First-principles data

At the LDA level, Lu3YO (Pm-3m, cubic) (at 0.5 GPa) (remark: without LO-TO splitting) shows an ω_max(Γ) of 305 1/cm. According to TM, LaNbO4 (I41/a) (+0.8% biaxial strain in the (001) plane) has a theoretical Eg (direct) of 4.290 eV. In the lab, unstrained LaNbO4 (monoclinic fergusonite, C2/c) shows a band gap of 4.35 eV (powder, UV-vis diffuse reflectance). According to HSE06, ScNiPdIn (F-43m) has an isotropic aggregate VS of 2.394 km s⁻¹ and a Debye temperature derived from elastic moduli of 314.7 K. At the r2SCAN level, Pd3Cu (I4/mmm, tetragonal) shows a lowest optical-branch frequency at the BZ center (negative for an imaginary mode) of 119.5 1/cm. According to SOGGA, MgZn4S4Se (R3m, rhombohedral) has a formation energy of -0.84 eV atom⁻¹. At the HSE12 level, ScPt2Si2 (C2/m, monoclinic) shows a lowest optical-branch frequency at the BZ center (negative for an imaginary mode) of 93.28 1/cm. At the LDA level, K3TaTe4 (I-43m) shows an atomic volume of 34.8 Å³ per atom. According to LDA, ordered Mg0.5Zn0.5O (P4/mmm, tetragonal) has an atomic volume of 9.3 Å³ per atom. According to PET-OMAD-S (machine-learned potential), BaCaAu2AsP (C2/m) has an isotropic aggregate VS of 2.142 km s⁻¹ and a Debye temperature derived from elastic moduli of 248.4 K. According to r²SCAN+rVV10, WMo3S6Te2 (P3m1, trigonal) (+2.4% (0001) biaxial strain, out-of-plane dimension fixed) (remark: without LO-TO splitting) has an ω_max(Γ) of 443 1/cm. According to optB86b-vdW, ZrTaSi (P4/nmm, tetragonal) has a formation energy of -0.71 eV atom⁻¹. According to HSE06, AlSb (-1.2% biaxial strain parallel to (001)) has a lowest optical-branch frequency at the BZ center (negative for an imaginary mode) of 324.1 1/cm. At the r2SCAN level, AlB3N4 (P-4m2) (+3% uniaxial strain along [110], other dimensions held) shows an energy difference ΔE with respect to the unstrained lattice of 10.74 meV atom⁻¹ and a uniaxial stress (tension positive) of 17.13 GPa. At the r2SCAN level, Rb2KIrO6 (Fm-3m, cubic) shows a crystallographic density Dx of 4.759 g/cc, a mean nearest-neighbour distance of 2.183 Å, an a of 8.860 Å and an average nearest-neighbor distance at the 6-coordinate K site of 2.582 Å. At the r2SCAN level, BaAgAuGa2 (Imm2, orthorhombic) shows an atomic volume of 23.2 Å³ per atom. According to SG4, SrPdP (I41md, tetragonal) (remark: without LO-TO splitting) has an ω_max(Γ) of 316 1/cm. According to r²SCAN+SOC, V2PdGa (P4/mmm, tetragonal) has a theoretical Eg of 0.00 eV. At the r²SCAN+rVV10 level, CrNi5 (F-43m, cubic) (remark: not the ground state) shows a net magnetization of 1.15 μB/atom. According to rVV10, Pd5SnSe2 (I4/mmm, tetragonal) (-3% biaxial strain parallel to (001)) (remark: without LO-TO splitting) has an ω_max(Γ) of 224 1/cm. At the PBEsol level, Nb2Mo3 (Fmmm, orthorhombic) (remark: doubtful: it relaxed to a cell whose proportions differ from the given one's by over 8%) shows an average DOS within approximately ±0.4 eV of the Fermi level of 0.552 states/eV per atom and a frequency of the highest optical mode at Γ in the computed cell of 255.7 1/cm. According to HSE06, Zn2PN3 (Cmc21) has a theoretical Eg of 4.17 eV. Experiment gives Zn2PN3 (Cmc21) a band gap of 4.2 eV (powder, N K-edge X-ray emission and absorption spectroscopy). At the PET-MAD-S 1.6 (machine-learned potential) level, AgSb2 (P-3m1, trigonal) shows an atomic volume of 25.5 Å³ per atom. According to r2SCAN, Ca3Zn3S4Te2 (P3m1, trigonal) has an average electron effective mass of 0.24 m_0. According to HSE06+D3, Cl3F (Cmc21, orthorhombic) has an atomic volume of 28.6 Å³ per atom.